Simulation summary

Formula, Space group, Theory, Volume [Å³/atom], observed
SrAl2Te2Se2, "Cccm, no. 66", r2SCAN+rVV10, 30.1, -
BaCuS3, P21, r²SCAN, 24.5, -
BaCu2Se2, "I4/mmm, no. 139", r²SCAN, 21.5, volume = 21.52 Å³/atom (diffraction)
TiW17Se36, "P-6m2, no. 187", r2SCAN+rVV10, 20.7, -
ScF, "R-3m, no. 166", r²SCAN, 14.1, -
Be8Sn7CAs12P4, "P1, no. 1", r2SCANh, 20.5, -
Tb3Ni6Ge2, "Im-3m, no. 229", r²SCAN, 15.5, -
RhPd5, P-3m1, r2SCAN+rVV10, 14.6, -